Calculated properties

Q: What does optPBE-vdW give for KCO2H in Cmcm?
A: The calculated minimum direct energy gap is 4.339 eV.

Task: estimate the HSE06 hybrid DFT result for B3N2As in No. 155.
Answer: calculated minimum direct energy gap 2.483 eV

Task: estimate the r2SCAN+D3(BJ) result for HgN3 in P21/c (at 1.5 GPa).
Answer: calculated minimum direct energy gap 2.551 eV

Q: What does HSE06+D3(BJ) give for C4H5N3O5 in P-1?
A: The calculated minimum direct energy gap is 3.899 eV.

Task: estimate the HSE06 hybrid DFT result for 2H-NiSrO3 (+3% [1-100] uniaxial strain, lateral dimensions fixed).
Answer: calculated minimum direct energy gap 3.287 eV, m_h* (harmonic average over directions) 2.241 m_0, strain energy 5.683 meV atom⁻¹ and uniaxial tensile stress (negative in compression) 4.877 GPa

Task: estimate the r2SCANh result for CN6O in No. 62 (at a pressure of 2 GPa).
Answer: calculated minimum direct energy gap 4.508 eV and median photon energy of the optical transitions 7.547 eV

Q: What does DFT (PBEsol) give for Ga4InNaSe8 in No. 111?
A: The calculated minimum direct energy gap is 0.850 eV.

Task: estimate the r2SCANh result for La2PbSnO6 in R3.
Answer: calculated minimum direct energy gap 3.993 eV and median photon energy of the optical transitions 8.301 eV

Q: What does DD-r2SCANH give for SO3 in No. 14 (under +6.75% shear between [001] and [010])?
A: The calculated minimum direct energy gap is 10.17 eV and the median photon energy of the optical transitions is 16.12 eV.

Measurements on unstrained Ta2O5 (Amm2) find a band gap of 4.0 eV (powder, diffuse reflectance).
Q: What does GW (G0W0@HSE06) give for Ta2O5 in No. 12 ([001] axis strained uniaxially by +0.8%)?
A: The calculated minimum direct energy gap is 5.781 eV.

When MgSe (zinc blende, F-43m) at ambient pressure is measured, the band gap is 4.05 eV (300 K).
Task: estimate the B3PW91 result for rocksalt MgSe in No. 225 (at a pressure of 2 GPa).
Answer: calculated minimum direct energy gap 4.138 eV

Q: What does evGW0@r2SCAN give for CSe2 in No. 33?
A: The calculated minimum direct energy gap is 4.530 eV.

Q: What does HSE06 hybrid DFT give for LiRb2SbF6 in No. 225?
A: The calculated minimum direct energy gap is 5.737 eV.

Q: What does B3PW91 give for SrPbTe2 in P4/mmm?
A: The calculated minimum direct energy gap is 2.003 eV.

Task: estimate the PBEsol0 result for Al5In2Sb6As in No. 160.
Answer: calculated minimum direct energy gap 1.285 eV

Task: estimate the r2SCAN+D3(BJ) result for C7H5BrS2 in No. 4.
Answer: calculated minimum direct energy gap 1.659 eV

Q: What does HSE06+D3(BJ) give for C4H9NO2Se in No. 2 ([010] axis strained uniaxially by +0.5%)?
A: The calculated minimum direct energy gap is 5.217 eV.

Q: What does HISS give for C34H20F4O2 in P-1 (at 1.5 GPa)?
A: The calculated minimum direct energy gap is 1.722 eV.

Q: What does HSE06 hybrid DFT give for Ge6SSe4Te in No. 156?
A: The calculated minimum direct energy gap is 0.908 eV.

Q: What does TM give for Al2Ga3In2P7 in No. 160 ([1-100] axis strained uniaxially by +1.5%)?
A: The calculated minimum direct energy gap is 1.200 eV.

Task: estimate the DFT (PBEsol) result for HgZn5SiO8 in No. 71 (remark: doubtful: the gap is so narrow that the bands may be crossed or inverted).
Answer: calculated minimum direct energy gap 0.080 eV

Task: estimate the HSE06 hybrid DFT result for GaAlP2Te4Se4 in No. 1 ([100] axis strained uniaxially by -0.5%).
Answer: calculated minimum direct energy gap 1.471 eV, strain energy 0.109 meV atom⁻¹ and uniaxial tensile stress (negative in compression) -0.205 GPa

Q: What does HSE06 hybrid DFT give for β-Ge3N4?
A: The calculated minimum direct energy gap is 3.837 eV.

In experiments on C4H10N2O4 (P212121) at ambient pressure, the optical gap is 5.1 eV (single crystal, UV-vis absorbance and diffuse reflectance edge).
Task: estimate the DD-r2SCANH result for C4H10N2O4 in No. 19 (at a pressure of 8 GPa).
Answer: calculated minimum direct energy gap 8.790 eV

Q: What does r2SCAN meta-GGA give for SnNb2O6 in C2/c (-1.2% uniaxial strain along [100])?
A: The calculated minimum direct energy gap is 2.019 eV.

Q: What does GLLB-SC give for ZnCd2Mg3Te6 in No. 115?
A: The calculated minimum direct energy gap is 2.570 eV.

Task: estimate the GW (G0W0@r2SCAN) result for BaLi4Sb2 in R-3m.
Answer: calculated minimum direct energy gap 1.946 eV and median photon energy of the optical transitions 4.212 eV

Q: What does HSE06 hybrid DFT give for TaBiPb2O6 in No. 25?
A: The calculated minimum direct energy gap is 2.655 eV.

Q: What does PBEsol0 give for CSi5 in No. 155 (+1% (0001) biaxial strain, out-of-plane dimension fixed)?
A: The calculated minimum direct energy gap is 2.348 eV.

Q: What does rMGGAC give for LaRbS2 in No. 166 (fixed RbLaSe2 cell)?
A: The calculated minimum direct energy gap is 3.699 eV.

Task: estimate the mTASK result for In6TaVO8 in Pmm2.
Answer: calculated minimum direct energy gap 2.352 eV

Q: What does HSE06 hybrid DFT give for Ca2HfSe4 in I4/mmm?
A: The calculated minimum direct energy gap is 1.007 eV.